Calculated properties

DFT (r2SCAN) run on Heusler TiCo2Al (Fm-3m), +1% uniaxial strain along [001] finished: D(E) averaged from about 0.2 eV below to about 0.2 eV above E_F = 0.295 states/eV per atom, average band velocity magnitude at E_F = 4.322 10⁵ m/s, near-E_F spin polarization = 98.79 %, maximum local spin moment = 0.822 μ_B, strain energy E_s = 0.835 meV per atom, uniaxial stress (tension positive) = 2.272 GPa [lab value: unstrained TiCo2Al (Fm-3m): ordered moment 0.35 μB (for Co)]
vdW-DF2 run on Mn₁₃CoIr₂ (P4/mmm, no. 123) (remark: doubtful) finished: D(E) averaged from about 0.4 eV below to about 0.4 eV above E_F = 1.486 states/eV per atom, near-E_F spin polarization = 5.11 %, maximum local spin moment = 1.096 μ_B
LC-ωPBE run on gallium(III) oxide (P6₃/mmc, no. 194) finished: calculated lowest direct bandgap = 9.623 eV, G_VRH = 90.27 GPa, aggregate Young's modulus Y (VRH) = 240.4 GPa, C11 = 376.9 GPa, C12 = 258.3 GPa, C13 = 128.5 GPa [lab value: Ga2O3 (C2/m): shear modulus 79.9 GPa (single crystal, resonant ultrasound spectroscopy); Ga2O3 (β, C2/m): smallest direct gap 4.9 eV (ARPES), Young's modulus 261 GPa (single crystal, nanomechanical resonators)]
mTASK run on ZrNbFe₂P₂ (Pmn2₁, no. 31), shear strain of +3% between the [001] and [010] directions (remark: doubtful: the average over energy may be far from the value at the Fermi level itself, and can even change the other way) finished: D(E) averaged from about 0.4 eV below to about 0.4 eV above E_F = 0.533 states/eV per atom
TASK run on CaSiCl₆ (Fm-3m, no. 225) (remark: doubtful) finished: hole conductivity effective mass (directional harmonic mean) = 1.918 m_0
rVV10+U+SOC run on YRu₂GaC (Cmcm, no. 63) finished: calculated E_g = 0.0 eV
DFT (r2SCAN) run on CaIn2S4 (I422) finished: hole conductivity effective mass (directional harmonic mean) = 0.795 m_0
PBEsol+DMFT run on rhodium metal (Fm-3m, no. 225), ε = +2% along [110], all other strain components zero finished: calculated E_g = 0.0 eV [lab value: unstrained Rh (Fm-3m): band gap 0 eV (a metal, no gap)]
HSE12s run on Fe₅Pt₄Ni (P4/mmm, no. 123), ε = +1.5% along [001], all other strain components zero finished: D(E) averaged from about 0.2 eV below to about 0.2 eV above E_F = 0.403 states/eV per atom, near-E_F spin polarization = -46.79 %, maximum local spin moment = 3.560 μ_B
HISS run on CrMoPt₆ (P-6m2, no. 187) (remark: doubtful: the cells may be in different spin or electronic states, so their differences needn't come from the stated change) finished: D(E) averaged from about 0.2 eV below to about 0.2 eV above E_F = 0.434 states/eV per atom
DFT (PBEsol) run on MgCd2Zn3S6 (P3m1) finished: conduction-band effective mass = 0.16 m_0
DFT (PBEsol) run on Hg₇Ag₂ (P-31m, no. 162) (remark: without LO-TO splitting) finished: highest optical phonon frequency at Γ = 93 cm-1
DFT (PBEsol) run on RuPt6Ag3 (P3m1) finished: mean atomic volume = 15 A^3/atom
DFT-LDA run on cubic zirconium dioxide (Fm-3m, no. 225) finished: calculated E_g = 3.3 eV [lab value: band gap 5.8 eV (cubic fluorite, indirect)]
DFT-LDA run on PuGa₂ (P6/mmm, no. 191), (11-20) biaxial strain, ε = +1.5% finished: net magnetization = 1.8 μ_B/atom
N12-SX run on boron nitride (Fmm2, no. 42) finished: conduction-band effective mass = 0.46 m_0